First-principles data

Calculations on CsI3 (Pnma) with HSEsol (remark: doubtful) yield a computed largest Eg near the Fermi energy of 2.716 eV. When it is measured, the band gap is 1.79 eV (single crystal).
With DFT-PBEsol, we obtain for the (110) surface plane of HfTiO4 (I4_1/amd) (9.5 Å slab) an EA of 4.33 eV.
Calculations on VTaC2 (R-3m) with DFT-PBE yield a lattice constant a of 3.078 Å and a lattice parameter c of 14.89 Å.
Calculations on the (100) surface plane of VMnP (P4/nmm) (8.7 Å slab) with DFT-PBE (remark: doubtful) yield a surface energy of 2.08 J/m^2.
With DFT-PBEsol, we obtain for Na2Sb2Te3Se (Pm) a ΔHf of -0.48 eV/atom.
Calculations on the (100) surface plane of alpha-cristobalite-like CO2 (4.0 Å slab) with HSE06@PBE yield a computed Eg of 6.92 eV.
With DFT-PBEsol, we obtain for neutral antisite titanium on the zirconium sublattice in Zr3TiC4 (Pm-3m) (relative to the pure elements, supercell of 32 atoms) a defect formation enthalpy ΔHf of 0.34 eV.
Calculations on MgCd2Hg3S6 (Cm) with DFT (r2SCAN) yield a mass per unit volume of 5.725 g/cm3, a mean NN distance of 2.513 Å, a lattice constant a of 7.193 Å, a b lattice parameter of 12.46 Å, a lattice parameter c of 7.164 Å and a lattice parameter β (conventional cell) of 109.5 deg.
Calculations on neutral boron in an interstitial position in PdCrO2 (C2/m) (32-site supercell) with DFT (LDA) yield a cell spin magnetic moment of 0.045 μ_B and a highest spin magnetic moment among all atomic sites of 1.951 μ_B.
With DFT-PBEsol, we obtain for a selenium dopant on an arsenic site in Ga3AsSb2 (I-4m2) (x_Se = 11.1%) a lattice constant a of 4.235 Å, a lattice parameter c of 17.88 Å, a mean dopant-site bond length (CN = 4) of 2.620 Å and a change in average atomic volume of 0.700 %.
With DFT-PBE, we obtain for a neutral silver vacancy in AgGa2 (P4/mmm) (24-atom supercell, Ga-rich conditions) a defect formation enthalpy ΔHf of 0.28 eV.
With DFT-PBE, we obtain for a neutral native tantalum interstitial in ZrTaB2 (R-3m) (28-site supercell) a greatest distance moved by any host atom of 1.753 Å.
Calculations on the (001) surface plane of HfSiO4 (P2_1/c) (7.5 Å slab) with DFT-PBE yield a mean NN distance of 1.808 Å, a slab thickness between the outermost nuclei of 6.319 Å and a shortest interatomic distance of 1.686 Å.
Calculations on the (001) surface plane of PdAg2 (Immm) (4.3 Å slab) with DFT-PBEsol yield a DOS(EF) of 0.374 states/eV per atom.
With DFT-PBE, we obtain for a 2D sheet of GeC an ionization energy of 4.87 eV.
Calculations on the (110) surface plane of cubic diamond (C) (film thickness: 20.1 Å, termination: H) with HSE06@PBE yield an ionization energy of 3.50 eV.
With MACE-MPA-0 (machine-learned potential), we obtain for CrMnB8 (C2/m) an atomic volume of 7.4 Å³/atom.
Calculations on a 2D sheet of 1T-PtSe2 (4L) with PBE+D3(BJ) yield an E_vac − EF of 4.75 eV.
Calculations on HfSiGeN4 (Cm) with DFT-PBEsol yield an average distance between Ge and its 3 nearest neighbours of 1.975 Å and an average distance between Si and its 3 nearest neighbours of 1.807 Å.
With DFT (LDA), we obtain for a tin dopant on an aluminum site (site 2 of 2) in ScGa3Al2N6 (P3m1) (x_Sn = 16.7%) (remark: doubtful) a cell spin magnetic moment of 0.217 μ_B and a highest spin magnetic moment among all atomic sites of 0.058 μ_B.
Calculations on Ga substituting for Si in LaCuSi (P63/mmc) (1 in 8) with DFT-PBEsol yield a lattice constant a of 4.200 Å, a lattice parameter c of 8.196 Å, a mean dopant-site bond length (CN = 3) of 2.481 Å and a change in average atomic volume of 0.661 %.
Calculations on an indium dopant on a silicon site in HfSiC2 (R3m) (substitution level 1/7) with DFT-PBE (remark: doubtful) yield a cell spin magnetic moment of 0.285 μ_B and a highest spin magnetic moment among all atomic sites of 0.022 μ_B.
Calculations on a 2D sheet of Janus SnSSe (P3m1) (3L) with DFT (LDA) (remark: doubtful) yield an EA of 6.01 eV.
Calculations on the (11-20) surface of Zn5SeTe4 (R3m) (8.5 Å film) with PET-MAD-S 1.6 (machine-learned potential) yield a surface energy of 0.34 J/m^2.